Simulation summary

According to DFT-PBE, Cu6SeO5 in P3m1, no. 156 (at 1.5 GPa) has a lattice constant a of 3.270 Å, a density of 5.719 g/cm³, a mean distance to the nearest neighbour of 1.902 Å and a mean distance from the O site to its first shell of neighbours of 2.129 Å.
According to DFT-r2SCAN, the Co-Ag-Cu compound CoAgCu in Imm2, no. 44 has a magnetic moment of 0.59 μB/atom.
According to LAK, the silver niobium oxide Ag2Nb8O21 in C2/m, no. 12 (remark: doubtful: it includes the strain energy of another functional's geometry) has a formation energy of -2.73 eV/atom.
According to DFT-PBE, the lithium fluoride LiF has a volume of 8.4 Å³/atom. Experimentally, it has a volume of 8.17 Å³/atom (diffraction).
According to DFT-PBE, the Nb-Mo compound NbMo in Pm-3m, no. 221 has a volume of 16.8 Å³/atom.
At the HSE06@PBE level, LiNbO2 in P63/mmc (-0.5% biaxial strain in the (0001) plane) shows a theoretical smallest direct gap of 2.417 eV.
At the MS2 level, the zirconium chromium nitride ZrCrN2 in P-6m2, no. 187 (lattice fixed to that of ZrWN2) shows a density of states within about 0.2 eV of the Fermi level of 0.373 states/eV per atom, a mean Fermi velocity of 4.866 10⁵ m/s, a spin polarisation near the Fermi level of 13.78 % and a largest spin moment on one atom of 2.931 μB.
At the PET-OMAD-S (machine-learned potential) level, Cs4TiSe4 in P-43m (remark: without LO-TO splitting) shows a highest zone-center phonon of 326 cm-1.
According to DFT-PBEsol, Ge7Sn in P3m1, no. 156 ((0001) plane strained biaxially by +3%) has a lattice constant a of 4.210 Å, a lattice constant c of 13.29 Å, a density of 5.103 g/cm³, a mean distance to the nearest neighbour of 2.507 Å, a shortest distance from Ge to its first shell of neighbours of 2.466 Å and a longest distance from Ge to its first shell of neighbours of 2.641 Å.
According to r2SCAN+D3(BJ), SnSTe in P63mc (on the lattice of WSTe) has a mean distance to the nearest neighbour of 2.716 Å and a mean distance from the Sn site to its 6 nearest neighbours of 2.809 Å.
At the PBE+U level, the manganese indium oxide Mn2InO4 in Fd-3m, no. 227 shows a volume of 12.7 Å³/atom.
According to DFT-PBEsol, La2NiO4 in Fmmm (-2.4% biaxial strain in the (110) plane) has a volume of 12.7 Å³/atom. When unstrained La2NiO4 (Cmce) is measured, the volume is 13.47 Å³/atom (diffraction).
At the DFT-PBE level, Ge3Si3N8 in Cc, no. 9 ((010) plane strained biaxially by +3%) shows an electron effective mass of 0.34 m_e.
At the PW91 level, a 2D sheet of Ga2SeS (uniaxially strained by -1% along a shortest lattice vector) shows an electron effective mass of 0.19 m_e.
At the DFT-PBEsol level, the Fe-Co compound FeCo2 in C2/m, no. 12 ((001) plane strained biaxially by -1.5%) shows a magnetic moment of 1.87 μB/atom.
According to DFT-PBE, ScInN2 in P4/mmm (+0.75% uniaxial strain along [001]) has a lowest optical phonon at the zone centre (negative if imaginary) of 145.4 cm⁻¹.